DFT results

In experiments on PtBi2 (Pa-3), the volume is 25.09 Å³/atom (diffraction). PET-OMat-S (machine-learned potential) gives pyrite-type PtBi2 (Pa-3) an atomic volume of 26.6 Å³ per atom.
GGA-PBE gives a Br-on-Se substitution (next to 3 Pt) in trigonal HfPtSe₄ (#164) (1/16 substitution) (remark: doubtful) a near-Fermi-level density of states (DOS, window half-width ≈ 0.4 eV) of 0.215 states/eV per atom.
PET-OMat-S (machine-learned potential) predicts that a neutral missing S atom in a sheet of tungsten disulfide (36-atom cell, S-rich growth conditions) has an E_form of 3.03 eV.
r2SCAN+D3(BJ) predicts that a sheet of Sn2S3Se (C2/m) (2 layers) has a valence band maximum below the vacuum level of 6.47 eV.
HSE06 hybrid DFT predicts that a Sc-on-Mo substitution in 2H-molybdenum disulfide (#194) (+0.75% biaxial strain in the (0001) plane, 1/8 doping) (remark: doubtful: the moment doesn't fit the electron count, so bands are partly filled on this k-mesh) has a theoretical widest gap in the density of states around E_F of 0.596 eV, a theoretical E_LUMO − E_HOMO of 0.000 eV, a total magnetization of the cell of 0.500 μB and a largest local spin magnetic moment μ_spin of 0.089 μB.
Experiment gives PbSb4Te7 (P-3m1) a = 4.306, c = 24.017 Å (trigonal). rVV10 gives trigonal PbSb₄Te₇ (#164) a unit-cell edge length a of 4.436 Å and a cell parameter along the c axis of 24.19 Å.
SevenNet-l3i5 (machine-learned potential) predicts that L12 AgPt3 (Pm-3m) has an elastic-constant Debye temperature T_D of 222.9 K.
GGA-PBEsol predicts that a (110)-oriented film of indium arsenide (approx. thickness 13 Å, N instead of the outermost As) has an average distance from each atom to its closest neighbor of 2.395 Å, a separation of the outermost nuclei along the surface normal of 9.451 Å and a distance from a substituent to the closest unsubstituted atom of the slab of 2.119 Å.
DFT-LDA gives tetragonal VMn₇C₂ (#123) (remark: doubtful) a density of 7.532 g/cm3, an average distance from each atom to its closest neighbor of 1.989 Å, a unit-cell edge length a of 5.183 Å, a cell parameter along the c axis of 3.772 Å and an avg. distance from C to its 6 NNs of 1.850 Å.
DFT-LDA gives a neutral missing Cd atom in trigonal ordered Cd₀.₅Zn₀.₅Se₀.₅Te₀.₅ (#156) (relative to the pure elements, supercell of 36 atoms) (remark: doubtful: it includes the strain energy of another functional's geometry) an E_form of 2.69 eV.
WC predicts that a Bi-on-W substitution in a sheet of tungsten ditelluride (in-plane strain ε_xx = ε_yy = -0.75%, 8.33% Bi) has a work function φ of 4.31 eV.
PET-MAD-S 1.6 (machine-learned potential) predicts that the (100) surface of RhGe (Pnma) (11.4 Å film) has an E_surf of 2.03 J m-2.
PBE0@PBE predicts that a sheet of AgNO2 (Imm2) (1 layer) has a valence band maximum below the vacuum level of 7.71 eV.
GGA-PBE predicts that a Pd-on-Au substitution in cubic AuIn₂ (#225) (1/8 substitution) (remark: doubtful) has a ΔE_sub of -0.39 eV.
GGA-PBEsol gives K4AgAuAs2 (C2/m) an atomic volume of 28.8 Å³ per atom.
Experiment gives NbNi3 (Pmmn) a formation enthalpy of -130 kJ/mol (give or take 0.049, by calorimetry). DFT-LDA predicts that orthorhombic NbNi₃ (#59) (remark: doubtful: it includes the strain energy of another functional's geometry) has a formation energy of -0.30 eV per atom.